{"formula": "Na5FeS4", "sg": "I-42m, #121", "xc": "r2SCAN meta-GGA", "formation energy [eV per atom]": -0.99}
{"formula": "Er3Ir11B4", "sg": "Cmmm, #65", "xc": "GGA-PBE", "formation energy [eV per atom]": -0.58}
{"formula": "black orthorhombic CsPbI3", "xc": "GGA-PBE", "formation energy [eV per atom]": -1.05, "observed": "formation enthalpy = -538.9 kJ/mol (solution calorimetry in DMSO)"}
{"formula": "antiperovskite Sr3SbN", "xc": "r2SCAN+rVV10", "formation energy [eV per atom]": -1.17}
{"formula": "CeHf2O6", "sg": "I4/mmm", "xc": "r2SCAN+U", "formation energy [eV per atom]": -3.75}
{"formula": "CaAl2Se4", "sg": "P4/nbm, #125", "xc": "r2SCAN meta-GGA", "formation energy [eV per atom]": -1.40}
{"formula": "KCrCl3", "sg": "Pnma, #62", "xc": "r2SCAN meta-GGA", "formation energy [eV per atom]": -1.76, "observed": "KCrCl3 (phase not stated): formation enthalpy = -203.7 kcal/mol"}
{"formula": "ZrRh3B2", "sg": "P6/mmm, #191", "xc": "GGA-PBE", "formation energy [eV per atom]": -0.63}
{"formula": "Li4SmMg4Cd", "sg": "P4/m, #83", "xc": "r2SCAN meta-GGA", "formation energy [eV per atom]": -0.05}
{"formula": "U4FeSi3", "sg": "Cm, #8", "xc": "r2SCAN meta-GGA", "formation energy [eV per atom]": -0.25}
{"formula": "Ca2Cd3Pb", "sg": "P63/mmc, #194", "xc": "GGA-PBE", "formation energy [eV per atom]": -0.33}
{"formula": "Cs7Fe4Te8", "sg": "R3m, #160", "xc": "r2SCAN+rVV10", "formation energy [eV per atom]": -0.86}
{"formula": "Lu2Co3Be14", "sg": "R-3m, #166", "xc": "r2SCAN meta-GGA", "formation energy [eV per atom]": -0.19}
{"formula": "D023 Pd3Tl", "xc": "r2SCAN meta-GGA", "formation energy [eV per atom]": -0.25}
{"formula": "CoNiH2", "sg": "P4/mmm", "case": "no spin", "xc": "r2SCAN meta-GGA", "formation energy [eV per atom]": 0.15}
{"formula": "NaZnP", "sg": "P4/nmm, #129", "xc": "HSEsol", "formation energy [eV per atom]": -0.49}
{"formula": "WNiBe", "sg": "Pnma, #62", "xc": "r2SCAN meta-GGA", "formation energy [eV per atom]": -0.19}
{"formula": "TlFeS2", "sg": "C2/m, #12", "xc": "GGA-PBE", "formation energy [eV per atom]": -0.46}
{"formula": "CsDyZnSe3", "sg": "Cmcm, #63", "xc": "r2SCAN+rVV10", "formation energy [eV per atom]": -1.67}
{"formula": "CaRuGe4", "sg": "I4/mcm, #140", "xc": "r2SCAN meta-GGA", "formation energy [eV per atom]": -0.30}
{"formula": "L12 TiRh3", "xc": "GGA-PBE", "formation energy [eV per atom]": -0.63}
{"formula": "CsLi2Cl3", "sg": "Pbcn", "xc": "r2SCAN+rVV10", "formation energy [eV per atom]": -2.20}
{"formula": "RaBa2(O2)3", "sg": "I4/mmm, #139", "xc": "r2SCAN meta-GGA", "formation energy [eV per atom]": -2.04}
{"formula": "Fe2RhP", "sg": "I-4, #82", "xc": "r2SCAN meta-GGA", "formation energy [eV per atom]": -0.36}